Calculated properties

ordered In₀.₅Al₀.₅Te [No. 187] by rev-vdW-DF2 => V/N 33.8 Å^3/atom
Ta2O5 [Pmmn] by DFT (PBE) => V/N 14.2 Å^3/atom [experiment: Ta2O5 (Pmmm): volume 12.73 Å³/atom (diffraction)]